At the revPBE level, Magnéli phase V4O7 shows a lattice constant a of 5.586 Å, a lattice constant b of 6.854 Å, a lattice constant c of 7.097 Å, a cell angle α of 64.24 degrees, a cell angle β of 70.45 degrees and a cell angle γ of 75.00 degrees. When it is measured, a = 5.504 Å (four-circle X-ray diffraction, on the paper's own axes).

At the r2SCAN meta-GGA level, Cr3Si-type AlMo3 shows a formation energy of -0.26 eV per atom.

At the rev-vdW-DF2 level, CsCl-type AlRu shows an isotropic shear modulus of 108 GPa, an isotropic Young's modulus of 277 GPa, an isotropic Poisson's ratio of 0.281, an elastic constant C11 of 327 GPa, an elastic constant C12 of 154 GPa and an elastic constant C13 of 154 GPa. Experiment gives it a shear modulus of 106 GPa (polycrystal, experimental column of Table 8), a Young's modulus of 267 GPa (B2) and a Poisson's ratio of 0.28 (polycrystal, experimental column of Table 8).

According to r2SCANh, cubic TiSrO3 (Pm-3m) (remark: the highest polar mode's) has a TO phonon at Γ of 542 cm⁻¹.

At the PET-OMATPES (a learned potential that was trained on r2SCAN), at its own relaxed structure and not DFT's level, rock-salt CaS (Fm-3m) shows a volume of 23.2 Å³ per atom. In experiments on it, the volume is 23.03 Å³/atom (diffraction).

At the r2SCAN+rVV10, corrected for spin-orbit coupling level, Bi4Pb7Se13 (C2/m) shows a formation energy of -0.46 eV per atom.

At the HSEsol level, jamesonite FePb4Sb6S14 shows a volume of 23.7 Å³ per atom. In experiments on it, the volume is 23.81 Å³/atom (diffraction).

According to HSE06 hybrid DFT, TiP-type MoC has a formation energy of 0.12 eV per atom. As measured, MoC (phase not stated) has a formation enthalpy of -28.5 kJ/mol (298.15 K).

According to r2SCAN+D3, galenobismutite (Bi2PbS4) has an isotropic shear modulus of 20.8 GPa, an isotropic Young's modulus of 50.1 GPa, an isotropic Poisson's ratio of 0.204, an elastic constant C11 of 31.2 GPa, an elastic constant C12 of 26.9 GPa and an elastic constant C13 of -2.5 GPa.

According to r2SCANh, 1:2 ordered perovskite Ta2MgBa3O9 has a static dielectric constant of 26.9. In experiments on Ta2MgBa3O9 (P-3m1), the static permittivity is 25 (complex perovskite, ceramic, microwave frequency).

According to vdW-DF3-opt2, rhombohedral BiI3 (R-3) has a calculated least direct gap of 2.29 eV. In experiments on BiI3 (R-3), the smallest direct gap is 1.96 eV (single crystal, spectroscopic ellipsometry).

According to r2SCAN+D3, covellite CuS (P6_3/mmc) has a formation energy of -0.27 eV per atom. In the lab, it shows a formation enthalpy of -53 kJ/mol (hexagonal).

According to rVV10, cubic CsSnCl3 (Pm-3m) has a volume of 34.7 Å³ per atom. As measured, CsSnCl3 (Pm-3m) has a volume of 33.35 Å³/atom (diffraction).

At the MACE-MPA-0 (a learned potential that was trained on PBE), at its own relaxed structure and not DFT's level, B2 RuGa (Pm-3m) shows a volume of 14.0 Å³ per atom. Experimentally, it has a volume of 13.64 Å³/atom (diffraction).

According to PBE+D3, ZnCu2GeSe4 (I-4) has a volume of 21.6 Å³ per atom. Measurements on ZnCu2GeSe4 (I-42m) find a volume of 21.73 Å³/atom (diffraction).

According to revPBE, TmFeO3 (Pnma) (remark: 4f moments left out) has a spin moment of Fe of 3.58 μB.